[DFT (r2SCAN)] monoclinic K2Ba5Nb8O26 [C2/m, No. 12]: average volume per atom = 15.8 Å³ per atom
[DFT (r2SCAN)] cubic Zr2N [Fd-3m, No. 227]: average volume per atom = 16.3 Å³ per atom
[DFT (r2SCAN)] orthorhombic LS2 [Ccc2, No. 37]: average volume per atom = 11.3 Å³ per atom [expt.: volume = 11.23 Å³/atom (293 K, diffraction)]
[DFT (r2SCAN)] monoclinic Li6Ca3MgP2N8 [Pm, No. 6]: average volume per atom = 10.6 Å³ per atom